| Crystal | Space group | System | expt. | Functional | Remark | Result |
|---|---|---|---|---|---|---|
| SbGa2NAs2 | No. 44 | - | - | vdW-DF2 | doubtful: it includes the strain energy of another functional's geometry | formation energy per atom 0.2 eV per atom |
| In3Cu2Ti3 | No. 189 | +1.6% biaxial strain in the (0001) plane, other dimensions held | - | DFT-r2SCAN | - | net magnetic moment μ 0.1 μB/atom |
| Cu6Sn | R-3m | - | - | DFT-PBEsol | - | electronic DOS in a window of about ±0.2 eV centered on the Fermi energy 0.295 states/eV per atom; single-crystal elastic constant C11 233.4 GPa; single-crystal elastic constant C12 109.9 GPa; single-crystal elastic constant C13 100.3 GPa; single-crystal elastic constant C33 195.4 GPa; single-crystal elastic constant C44 27.32 GPa |
| Ni2FeTa | No. 123 | - | - | OFR2 | - | volume per atom 12 Å³ per atom |
| TiMgSi2O7 | No. 5 | - | - | DFT-r2SCAN | - | threshold energy for strong absorption (10 per micrometer) 3.921 eV; reflectivity at 589 nm 10.52 %; index of refraction at 589 nm 1.960; optical constant k at λ = 589 nm 0.000; index of refraction at 193 nm 2.053; optical constant k at λ = 193 nm 0.555 |
| ZnAs2Te | No. 160 | +0.5% biaxial strain in the (0001) plane | - | PET-MAD-S 1.6+D3(BJ) (machine-learned potential) | - | volume per atom 25 Å³ per atom |
| UCoSb | F-43m | - | - | BEEF-vdW | doubtful; without LO-TO splitting | highest-frequency Γ mode without LO–TO splitting 162 cm-1 |
| Hf2CN | No. 129 | - | - | revTPSS | - | electronic DOS in a window of about ±0.4 eV centered on the Fermi energy 0.181 states/eV per atom |
| SnLa2Br2 | No. 166 | +1% biaxial strain in the (0001) plane | - | PET-OMat-S+D3(BJ) (machine-learned potential) | - | volume per atom 35 Å³ per atom |
| RbTeO4F | P-1 | - | - | DFT-PBEsol | - | formation energy per atom -1.0 eV per atom |
| TlAgBr2Cl2 | No. 8 | - | - | DFT-r2SCAN | - | calculated smallest direct gap 1.162 eV |
| Ti3WO8 | No. 71 | - | - | OFR2 | doubtful: the average over energy may be far from the value at the Fermi level itself, and can even change the other way | electronic DOS in a window of about ±0.4 eV centered on the Fermi energy 0.454 states/eV per atom |
| Au5Ag5Pt2 | No. 47 | +1% uniaxial strain along [010] | - | EAM (force field) | - | volume per atom 16 Å³ per atom |
| HfCu2Te3 | No. 12 | -1.2% uniaxial strain along [100] | unstrained HfCu2Te3 (C2/m): volume = 24.42 Å³/atom (diffraction) | SevenNet-0 (machine-learned potential) | - | volume per atom 25 Å³ per atom |
| MgScAu | P-62m | - | - | DFT-PBEsol | - | electronic DOS in a window of about ±0.2 eV centered on the Fermi energy 0.897 states/eV per atom |
| Ga2GeSe5 | No. 63 | - | - | DFT-PBEsol | - | volume per atom 26 Å³ per atom |
| TaZrHfSe6 | No. 8 | - | - | HSE06+D3(BJ) | - | electronic DOS in a window of about ±0.2 eV centered on the Fermi energy 0.234 states/eV per atom |
| CrRuP | Pnma | +2.4% biaxial strain in the (001) plane | - | MN12-SX | - | calculated smallest direct gap 0.619 eV; largest atomic spin magnetic moment 3.674 μ_B |
| CaSi2 | No. 136 | - | CaSi2 (P-3m1): volume = 22.25 Å³/atom (diffraction) | DFT-r2SCAN | - | volume per atom 32 Å³ per atom |
| ZnS | No. 186 | +1.2% uniaxial strain along [11-20] | unstrained ZnS (zinc blende, F-43m): band gap = 3.7 eV | DFT-HSE06 | - | calculated smallest direct gap 3.352 eV |
| TlAg2RbSe2 | No. 164 | - | - | DFT-PBEsol | - | minimum optical phonon frequency ω_min at the Γ point (imaginary modes negative) 44.95 cm-1 |
| TiZrPb2N4 | No. 99 | - | - | DFT-HSE06 | - | volume per atom 15 Å³ per atom |
| TlBiF6 | No. 225 | - | - | HLE17 | - | calculated band gap 3.0 eV |
| Cr2La3N6 | No. 139 | spins alternating (110) planes | - | MS-PBEl | - | electronic DOS in a window of about ±0.4 eV centered on the Fermi energy 0.511 states/eV per atom; largest atomic spin magnetic moment 1.269 μ_B |
| In12C2P3N | No. 1 | +2.4% biaxial strain in the (001) plane | - | DFT-PBEsol | - | electronic DOS in a window of about ±0.4 eV centered on the Fermi energy 0.276 states/eV per atom; energy difference ΔE with respect to the unstrained lattice 6.000 meV per atom; average of the two in-plane principal stresses (tension taken as positive) 1.991 GPa |
| Li5ZrSc4 | No. 123 | - | - | r2SCAN+D3(BJ) | - | electronic DOS in a window of about ±0.2 eV centered on the Fermi energy 1.155 states/eV per atom |
| Ni2CoPdGe2 | No. 187 | - | - | rVV10 | - | volume per atom 13 Å³ per atom |
| W2MoTa3C3 | No. 156 | - | - | DFT-r2SCAN | - | single-crystal elastic constant C33 535.5 GPa; single-crystal elastic constant C44 153.6 GPa; Poisson's ratio (Voigt–Reuss–Hill average) 0.267; polycrystalline P-wave velocity 5.893 km s⁻¹; polycrystalline shear wave velocity 3.323 km s⁻¹; Debye characteristic temperature from elastic data 466.8 K |
| Hf5Se4 | No. 87 | - | - | DFT-PBEsol | - | electronic DOS in a window of about ±0.2 eV centered on the Fermi energy 0.454 states/eV per atom |
| Y4BSeS2 | Imma | Imma order with 62% unlike pairs | - | DFT-PBEsol | - | electronic DOS in a window of about ±0.4 eV centered on the Fermi energy 0.323 states/eV per atom; arithmetic mean of the Voigt and Reuss shear moduli 62.14 GPa; modulus of elasticity (Hill average) 153.9 GPa; Γ-point frequency of the computational cell's topmost phonon branch 375.0 cm-1; relative energy E_rel (reference: Cmmm ordering) 74.47 meV per atom; Poisson's ratio (Voigt–Reuss–Hill average) 0.238 |
| RuCaSr2O6 | No. 87 | -0.8% biaxial strain in the (001) plane | - | HSE12s | - | volume per atom 13 Å³ per atom |
| Hf5Sb4 | No. 87 | - | - | DFT-PBEsol | - | formation energy per atom -0.5 eV per atom |